With DFT (r2SCAN), we obtain for Fe3GaH in Pm-3m a volume per atom of 10.1 Å³ per atom. With r²SCAN+rVV10, we obtain for bismuth(I) bromide in C2/m a volume per atom of 34.8 Å³ per atom. Calculations on H1 Nb1 Ru3 in Pm-3m with DFT (r2SCAN) yield a volume per atom of 12.0 Å³ per atom. Calculations on Nb1 S1 Se1 in P63mc with r²SCAN+rVV10 yield a volume per atom of 20.9 Å³ per atom. With r²SCAN+rVV10, we obtain for Cl2 N1 Sc2 in P-3m1 a volume per atom of 17.1 Å³ per atom. Calculations on Li1 P1 Si2 Zn1 in R3m with DFT (r2SCAN) yield a volume per atom of 17.4 Å³ per atom. With DFT (r2SCAN), we obtain for Li1 Mn2 Ni2 P12 in P21/m a volume per atom of 14.0 Å³ per atom. Calculations on Mo3 S4 Se2 in C2/c with DFT (r2SCAN) yield a volume per atom of 20.0 Å³ per atom. Calculations on Cs1 P2 Rh2 in I4/mmm with DFT (r2SCAN) yield a volume per atom of 22.3 Å³ per atom. Calculations on CaBeSiO4 in I-4 with r²SCAN+rVV10 yield a volume per atom of 11.8 Å³ per atom. Calculations on Ga1 Li3 Pd1 in R3m with DFT (PBEsol) yield a volume per atom of 14.3 Å³ per atom. Calculations on HoAg2In in Fm-3m with DFT (r2SCAN) yield a volume per atom of 20.7 Å³ per atom. Experiment gives it a volume of 20.47 Å³/atom (diffraction).